Task: estimate the HSE06 result for Ru3LiSi2 (P4/mmm).
Answer: electronic density of states near the Fermi level (within about 0.2 eV) 0.581 states/eV per atom

Task: estimate the LDA result for Ru2CO (I41/amd).
Answer: electronic density of states near the Fermi level (within about 0.2 eV) 0.987 states/eV per atom

Q: What does PBE0-1/3 give for ordered Hf$_{0.75}$Zr$_{0.25}$O$_{2}$ (No. 115) (-2.25% biaxial strain in (100), no Poisson relaxation)?
A: The calculated min. direct gap is 7.626 eV.

Q: What does r²SCAN give for ordered Mg$_{0.5}$Hg$_{0.5}$S (No. 166)?
A: The conduction-band effective mass is 0.29 mₑ.

Q: What does sX-LDA give for silicon phosphide (SiP) (No. 166)?
A: The calculated min. direct gap is 2.328 eV.
Experimentally, SiP (Cmc21) has a band gap of 1.71 eV.

Q: What does PBEsol+SOC give for MnCo2Sn (Fm-3m) (+1.5% biaxial strain in the (001) plane)?
A: The total magnetic moment per atom is 1.26 μB per atom.
Experimentally, unstrained MnCo2Sn (Fm-3m) has a saturation moment per atom of 1.27 μB (saturation magnetisation).

Q: What does r²SCAN give for HfO2 (P42/nmc)?
A: The wavenumber of the lowest-lying optical phonon at the Brillouin zone centre (negative if imaginary) is 69.15 cm^-1.

Task: estimate the HSE06 result for InTeS (No. 63) (under 4.5 GPa pressure).
Answer: calculated E$_{gap}$ 0.00 eV

Q: What does PET-OMat-S (machine-learned potential) give for Sc2BiS4 (C2/m)?
A: The ΔH$_{f}$ is -1.35 eV per atom.

Q: What does PBEsol give for BeHF (No. 24) (ε$_{biax}$ = -1% in the (100) plane)?
A: The volume is 10.3 Å^3/atom.

Task: estimate the r2SCAN+D3(BJ) result for Na$_{2}$ZnSnSe$_{2}$S$_{2}$ (No. 5) (remark: doubtful: it includes the strain energy of another functional's geometry).
Answer: mixing energy relative to Na$_{2}$ZnSnS$_{4}$ and Na$_{2}$ZnSnSe$_{4}$ in the I$\bar{4}$2m structure 1.625 meV/atom

Q: What does r²SCAN give for LaTaN$_{2}$O (No. 46)?
A: The incompressibility is 198 GPa.

Task: estimate the HSE06 result for Ta$_{3}$MoSi$_{2}$ (No. 65).
Answer: electronic density of states near the Fermi level (within about 0.2 eV) 0.467 states/eV per atom

Q: What does r²SCAN give for silicon (Si) (No. 206) (under 3 GPa pressure) (remark: doubtful: two programs disagree under PBEsol; metallic, and in good metals electrons carry most of the heat; the lattice part leaves out scattering by electrons, so may be too high)?
A: The isotropic average of the lattice thermal conductivity tensor at 300 K is 32.32 W/mK and the Tr(κ$_{L}$)/3 at 300 K with zero isotopic mass variance is 33.31 W/mK.
Measurements on Si (Ia-3) at ambient pressure find a thermal conductivity of 20 W/(m K) (polycrystal, 300 K, measured total).

Q: What does r²SCAN give for Sr$_{2}$OTe (No. 129) (in the unit cell of Ba$_{2}$OTe)?
A: The calculated min. direct gap is 2.572 eV.

Task: estimate the LDA+SOC result for Zr3In2Si (P4/mmm).
Answer: calculated E$_{gap}$ 0.00 eV